First-principles data

crystal; symmetry; system; theory; remark; calculated band gap [eV]; measured
α-quartz germanium(IV) oxide; -; ε_[1-100] = -0.75%, uniaxial; HSE06@PBE; -; 5.3; unstrained GeO2 (hexagonal, quartz type, P3121): band gap = 6.6 eV
Li3Cl2Br; P-6m2, hexagonal; -; HSE06; -; 5.7; -
CuCl; I41/amd; -; HSEsol; -; 2.7; CuCl (phase not stated): band gap = 3.4 eV (4.2 K, direct)
ordered Hf0.6Zr0.4N; Immm, orthorhombic; -1% equibiaxial strain in (100); PBE; -; 0.0; -
Sn2CO6; C2, monoclinic; -; PBEsol; doubtful; 1.4; -
MgZn3S4; R-3m; -; HSE06; -; 1.3; Zn0.75Mg0.25S (alloy, P63mc): band gap = 3.95 eV (film, 300 K, optical transmission)
AlN (aluminium nitride); -; -; PBE; -; 4.2; band gap = 6.28 eV (wurtzite, 300 K)
ordered Ge0.5Si0.5O2; P21/c, monoclinic; uniaxially strained by +1.5% along [001], zero transverse strain; PBEsol; -; 2.8; -
MoSeTe; P-6m2, hexagonal; -; LDA; -; 0.6; -
calcium magnesium arsenide CaMg2As2; P-3m1, trigonal; -0.8% equibiaxial strain in (0001); GW (G0W0@PBE); -; 2.1; -
Heusler LiAg2Sn; Fm-3m; -; PBE+D3; -; 0.0; -
B2S2Te; I41md; -3.6% uniaxial strain along [110], other dimensions held; HSE06; -; 2.5; -
TaGe2; P6222; -3% biaxial strain in the (10-10) plane; r2SCAN; -; 0.0; unstrained TaGe2 (C40, P6222): band gap = 0 eV (a metal, no gap)
stannite AZTS; -; +5.4% [110]/[001] shear strain; HSE06; -; 1.2; -
AlB7N8; Pmm2, orthorhombic; -; HSE06@PBE; -; 3.7; -
RbSn2Sb3O12; R-3, rhombohedral; -; HSE06@PBE; -; 3.5; -